Calculated properties

formula; space group; case; functional; result; measured
monoclinic HfO2; P21/c; -1% biaxial strain in the (010) plane; PET-OMat-S (machine-learned potential); "average lattice thermal conductivity at room temperature 10.95 W/mK; isotropic average of the lattice thermal conductivity tensor at room temperature in the absence of isotopic disorder 10.99 W/mK"; unstrained HfO2 (monoclinic, P21/c): thermal conductivity 1.14 W/(m K)
Ga2Cr5Ti; P-4m2, tetragonal; -; DFT (PBEsol); formation energy -0.10 eV atom⁻¹; -
tetragonal strontium carbide; I4/mmm, tetragonal; +1% biaxial strain in the (100) plane; PET-OMat-S (machine-learned potential); mean atomic volume 19.5 A^3/atom; unstrained SrC2 (I4/mmm): volume 19.09 Å³/atom (diffraction)
indium niobate (InNbO4); Pnc2, orthorhombic; +2.4% biaxial strain in the (001) plane, other dimensions held; hybrid DFT (HSE06); theoretical VBM–CBM gap 4.60 eV; -
AlHg3La; I4mm, tetragonal; -; DFT (r2SCAN); DOS within ~0.2 eV of EF 0.397 states/eV per atom; -
BaYSe2F; P4/mmm; -1% biaxial strain in the (001) plane; DFT-LDA; theoretical min. direct gap 1.694 eV; -
ordered Sc0.5In0.25Al0.25N; P3m1, trigonal; -; MGGAC; hole effective mass (harmonic mean over directions) 0.675 m0; -
CoFe2Ge; P4/mmm, tetragonal; -; DFT (PBEsol); net magnetization 1.27 μ_B/atom; CoFe2Ge (F-43m): saturation moment per atom 1.35 μB (polycrystal, 5 K, SQUID magnetometry at 5 T)
Ge2S3Te; P3m1; -; HSE12s; DOS within ~0.2 eV of EF 0.295 states/eV per atom; -
AgKTe; P6_3/mmc, hexagonal; -; LAK; mean atomic volume 33.3 A^3/atom; -
InTi3N; Pm-3m, cubic; +1.5% uniaxial strain along [001]; SCAN; "strain energy per atom -1.784 meV per atom; longitudinal stress in uniaxial tension (+) or compression (−) -1.635 GPa"; -
In3Nb5; Cmmm, orthorhombic; -; PET-OMat-S (machine-learned potential); bulk modulus B 135 GPa; -